crystal, space group, functional, result, lab value
LaZrPt, P4/nmm, r2SCAN, ε2 at 3 eV excluding the intraband (Drude) term 9.2; ε2 at 5 eV excluding the intraband (Drude) term 9.7, -
CuAgF6, "R-3, rhombohedral", r2SCAN, Bader volume averaged over Ag sites 12.2 Å^3; Bader volume averaged over Cu sites 6.9 Å^3; Bader volume averaged over F sites 13.4 Å^3, -
NiLa4B14, "P4/mnc, tetragonal", r2SCAN, magnitude of the Ni quadrupole coupling constant 14.0 MHz; highest Ni NQR frequency 7.02 MHz, -
Ga2AgIr2MnTi2, "P-4m2, tetragonal", r2SCAN, 4d orbital population per Ag atom (occupied states) 9.7; Ag 4d-band center vs. EF (occupied states) -5.85 eV; 4s orbital population per Ga atom (occupied states) 1.2; Ga 4s-band center vs. EF (occupied states) -7.71 eV; 4p orbital population per Ga atom (occupied states) 2.7; Ga 4p-band center vs. EF (occupied states) -3.82 eV, -
Cr2AlNa3S6, "C2/m, monoclinic", r2SCAN, valence-band effective DOS at room temperature 1.9e+20 cm^-3; splitting between the top valence band and the next same-spin band 0.00 eV; separation of the valence-band edges of the two spin channels 0.08 eV, -
Al5Cu4Ca2, "Fmmm, orthorhombic", r2SCAN, enthalpy of formation -0.27 eV atom⁻¹, -
PuCs3Cl7, "Cm, monoclinic", r2SCAN+rVV10, nearest-neighbour bond length d(Pu–Cl) 2.58 Å; nearest-neighbour bond length d(Cs–Cl) 3.36 Å, -
Nb3ScBi6O18, "P1, triclinic", r2SCAN, shear modulus 49.4 GPa; E-modulus 120 GPa; Poisson's ratio 0.21; volumetric mass density 7.91 g/cc; bulk modulus 68.0 GPa; universal anisotropy factor AU 0.32, -
LaCs3F7, "Cm, monoclinic", r2SCAN, magnetization 0.042 T, -
Au3NbTi4, "P4/mmm, tetragonal", r2SCAN, 3d orbital population per Ti atom (occupied states) 2.9; Ti 3d-band center vs. EF (occupied states) -1.56 eV; 4d orbital population per Nb atom (occupied states) 4.6; Nb 4d-band center vs. EF (occupied states) -1.53 eV; 5d orbital population per Au atom (occupied states) 9.6; Au 5d-band center vs. EF (occupied states) -5.25 eV, -
MgNbFe4, F-43m, r2SCAN, ε2 at 0.5 eV excluding the intraband (Drude) term 62; ε2 at 0.75 eV excluding the intraband (Drude) term 74; ε2 at 1 eV excluding the intraband (Drude) term 45; ε2 at 1.25 eV excluding the intraband (Drude) term 36; ε2 at 1.5 eV excluding the intraband (Drude) term 38; ε2 at 2 eV excluding the intraband (Drude) term 26, -
C4H4BaO6, "P212121, orthorhombic", r2SCAN+rVV10, average volume per atom 10.1 A^3/atom, "volume 10.34 Å³/atom (293 K, diffraction)"